{"formula": "beta-Si3N4", "sg": "P63/m", "case": "started as P63/m", "xc": "DFT-LDA", "theoretical energy band gap [eV]": 4.08, "experiment": "Si3N4 (amorphous): band gap 5.0 eV (stoichiometric)"}
{"formula": "CaMnPb", "sg": "P4/nmm", "xc": "WC", "remark": "not the ground state", "electronic density of states near the Fermi level (within about 0.2 eV) [states/eV per atom]": 0.827, "spin polarisation of the electronic states near the Fermi level [%]": -32.30, "maximum atom-resolved spin moment [μB]": 3.503}
{"formula": "ordered WTe1.5S0.5", "case": "free-standing 2D crystal, -1.5% biaxial strain in its plane", "xc": "GGA-PBEsol", "remark": "doubtful", "ionization energy [eV]": 5.10}
{"formula": "monoclinic ordered Si2.5Ge0.5P4", "sg": "Cc, No. 9", "xc": "PET-MAD-S 1.6 (machine-learned potential)", "K0 [GPa]": 63}
{"formula": "monoclinic BiBr", "sg": "C2/m, No. 12", "xc": "r2SCAN+D3(BJ)", "crystallographic density Dx [g/cm3]": 6.852, "avg. NN distance rNN [angstrom]": 2.940, "lattice constant a [angstrom]": 13.70, "cell length b [angstrom]": 4.239, "length of lattice vector c [angstrom]": 10.21, "β (conventional cell) [degrees]": 109.2}
{"formula": "rhombohedral ordered Ge0.5Sn1.5C3", "sg": "R3m, No. 160", "xc": "DFT-LDA", "ΔEf [eV/atom]": 1.03}
{"formula": "α-GaN", "case": "+2% biaxial strain in the (0001) plane", "xc": "GFN1-xTB (tight binding)", "strain energy Es [meV/atom]": 6.725, "⟨σ∥⟩ (tension positive) [GPa]": 3.998}
{"formula": "monoclinic ordered In0.5Ga0.25Al0.25P", "sg": "Cm, No. 8", "case": "-3% biaxial strain in the (001) plane, other dimensions held", "xc": "GGA-PBEsol", "strain energy Es [meV/atom]": 23.98, "⟨σ∥⟩ (tension positive) [GPa]": -6.010}
{"formula": "trigonal In5GaSbAs5", "sg": "P3m1, No. 156", "xc": "r²SCAN", "atomic volume [Å³ per atom]": 28.6}
{"formula": "rhombohedral ordered Ga0.5Al0.5P0.5Sb0.5", "sg": "R3m, No. 160", "case": "-2.25% biaxial strain in the (0001) plane, other dimensions held", "xc": "MACE-MPA-0 (machine-learned potential)", "strain energy Es [meV/atom]": 11.88, "⟨σ∥⟩ (tension positive) [GPa]": -3.522}
{"formula": "wurtzite InN", "sg": "P63mc, No. 186", "case": "+0.5% biaxial strain in the (0001) plane", "xc": "MACE-MPA-0 (machine-learned potential)", "atomic volume [Å³ per atom]": 16.3, "experiment": "unstrained InN (P63mc): volume 15.39 Å³/atom (diffraction)"}
{"formula": "trigonal ordered CuAl0.5Ga0.5O2", "sg": "P-3m1, No. 164", "case": "at 3 GPa", "xc": "GGA-PBEsol", "theoretical energy band gap [eV]": 1.44, "experiment": "CuAl0.5Ga0.5O2 (alloy, R-3m) at ambient pressure: band gap 2.84 eV (optical absorption)"}
{"formula": "orthorhombic BaInO2I", "sg": "Cmcm, No. 63", "xc": "r2SCAN+D3(BJ)", "ΔEf [eV/atom]": -2.14}
{"formula": "monoclinic GeSi2N4", "sg": "Pm, No. 6", "case": "+1% biaxial strain in the (100) plane, other dimensions held", "xc": "GGA-PBEsol", "avg. NN distance rNN [angstrom]": 1.765, "shortest bond length from Si to its first coordination sphere [angstrom]": 1.734, "first-shell Si bond distance (max.) [angstrom]": 1.784}
{"formula": "monoclinic In2GaAl3Sb3As3", "sg": "Cm, No. 8", "xc": "r²SCAN", "theoretical lowest direct band-gap energy E_dir [eV]": 0.234}
{"formula": "tetragonal FePd3Cu3Al", "sg": "P-4m2, No. 115", "xc": "PET-OMat-S (machine-learned potential)", "atomic volume [Å³ per atom]": 13.5}